DFT results

Q: What does PET-OMat-S (machine-learned potential) give for Cd4Pb2SSe5 (P3m1)?
A: The V/N is 32.2 Å3/atom.

Task: estimate the DFT (PBEsol) result for LiNbO3-type SnZnO3 (uniaxial strain ∥ [0001]: +1.5%).
Answer: V/N 11.3 Å3/atom

Task: estimate the SevenNet-l3i5 (machine-learned potential) result for AlNbMn (P6_3/mmc).
Answer: V/N 15.2 Å3/atom

Q: What does PET-MAD-S 1.6 (machine-learned potential) give for cubic ZrN ((110)-plane biaxial strain: +1.6%)?
A: The V/N is 12.4 Å3/atom.
As measured, unstrained ZrN (Fm-3m) has a volume of 11.99 Å³/atom (diffraction).

Q: What does PET-OMat-S (machine-learned potential) give for RuW2NbC4 (Cmm2)?
A: The V/N is 10.6 Å3/atom.

Q: What does vdW-DF3-opt2 give for Zn2Ba3P4 (C2/m)?
A: The V/N is 25.4 Å3/atom.

Q: What does DFT (PBEsol) give for GaAl3Bi4O12 (P-1)?
A: The V/N is 11.0 Å3/atom.

Q: What does r2SCAN meta-GGA give for AgPF4 (P4/mmm)?
A: The V/N is 12.5 Å3/atom.